| crystal | space group | case | functional | result | experimental value |
|---|---|---|---|---|---|
| W₂Se | C2/m, #12 | - | GFN1-xTB (tight binding) | volume 18.9 Å³/atom | - |
| InSiO₃ | P-31m, #162 | -2% axial strain in the [1-100] direction | GGA-PBEsol | hole mass (harmonic mean over directions) 0.960 m_e; energy relative to the unstrained cell 3.284 meV/atom; uniaxial stress, positive in tension -3.724 GPa | - |
| Re₃Ir | Pm-3m, #221 | (001) plane strained biaxially by -1% | SCAN | volume 14.0 Å³/atom | - |
| SnH₃Cl | Cmc2₁, #36 | - | rVV10 | energy of formation -0.13 eV/atom | - |
| Co₂Sn₃Pb | Pn-3m, #224 | - | GGA-PBEsol | volume 19.8 Å³/atom | - |
| Ru₂MoAl₇Co | Cm, #8 | - | PBEsol+SOC | net moment 0.14 μB/atom | - |
| Mg₂Fe₃Al | R-3m, #166 | - | GGA-PBEsol | density of states within about 0.2 eV of the Fermi level 0.970 states/eV per atom; spin polarisation near the Fermi level -42.38 %; largest spin moment on one atom 1.983 μB; magnetocrystalline anisotropy (positive for an easy axis) -0.266 meV/atom; magnetocrystalline anisotropy per volume (positive for an easy axis) -3.029 MJ/m³; orbital moment of the most magnetic element 0.048 μB | - |
| FeCu2Co2Pt4 | Cm | - | r2SCAN meta-GGA | density of states within about 0.2 eV of the Fermi level 0.568 states/eV per atom; spin polarisation near the Fermi level -48.37 %; largest spin moment on one atom 3.261 μB | - |
| MgZrZn | P4/nmm, #129 | +3% [100]/[001] shear strain | r2SCAN+D3(BJ)-ATM | density of states within about 0.2 eV of the Fermi level 0.512 states/eV per atom; energy relative to the unstrained cell 3.540 meV/atom; shear stress 1.946 GPa | - |
| CO₂ | Pnma, #62 | pressurized to 4 GPa | r2SCAN+D3(BJ) | volume 11.3 Å³/atom | CO2 (Pa-3) at ambient pressure: volume = 14.82 Å³/atom (150 K, diffraction) |
| CrPt₂Ni | I-4m2, #119 | - | GGA-PBEsol | density of states within about 0.4 eV of the Fermi level 1.199 states/eV per atom; largest spin moment on one atom 2.215 μB | - |
| ordered GaTe₀.₁₂₅Se₀.₅S₀.₃₇₅ | P3m1, #156 | (0001) plane strained biaxially by -0.8% | HSE06+D3 | lattice constant a 3.702 Å; lattice constant c 32.70 Å; density 4.695 g/cm³; mean distance to the nearest neighbour 2.419 Å; shortest distance from Te to its first shell of neighbours 2.570 Å; longest distance from Te to its first shell of neighbours 2.570 Å | - |
| ScMn₂Al₅ | I4/mmm, #139 | - | r2SCAN meta-GGA | density of states within about 0.4 eV of the Fermi level 0.382 states/eV per atom; largest spin moment on one atom 2.634 μB | - |
| Sn2Ge2SeTe3 | Pm | +0.8% uniaxial strain along [010] | EV93 | computed band gap 0.45 eV | - |
| Cr₅Mn | Cmmm, #65 | - | PET-OMat-S (machine-learned potential) | bulk modulus 181 GPa | - |
| Ga4AlBP6 | P3m1 | - | GW (G₀W₀@HSE06) | computed smallest direct gap 1.786 eV | - |
| CsMg₃ZnNAs₂ | Pmm2, #25 | - | r2SCAN meta-GGA | volume 22.3 Å³/atom | - |
| K₃Au₂Br₅ | I4/mmm, #139 | - | GGA-PBEsol | volume 28.9 Å³/atom | - |
| C4Cl6 | C2/m | - | PBEsol+D3(BJ) | hole mass (harmonic mean over directions) 2.142 m_e | - |
| Ir₂CoPt | P4mm, #99 | ↑↑↓↓ | WC | density of states within about 0.4 eV of the Fermi level 1.253 states/eV per atom; largest spin moment on one atom 1.300 μB | - |
| ordered AuAsSe₀.₅S₀.₅ | Pc, #7 | - | r2SCAN+D3(BJ) | volume 22.6 Å³/atom | - |
| Ti3Se | Cmcm | - | PBEsol+DMFT | largest lasting moment of a d shell in the paramagnet 0.152 μB; largest instantaneous moment of a d shell 1.664 μB; mass enhancement of the quasiparticles 1.225 | - |
| Pt₄Co₄Ge | I4/mmm, #139 | - | GGA-PBEsol | longitudinal speed of sound in a polycrystal 4.781 km/s; transverse speed of sound in a polycrystal 2.453 km/s; elastic Debye temperature 348.0 K | - |
| Sr₂SnTe₃ | P-3m1, #164 | - | HSE06 hybrid DFT | elastic Debye temperature 207.9 K | - |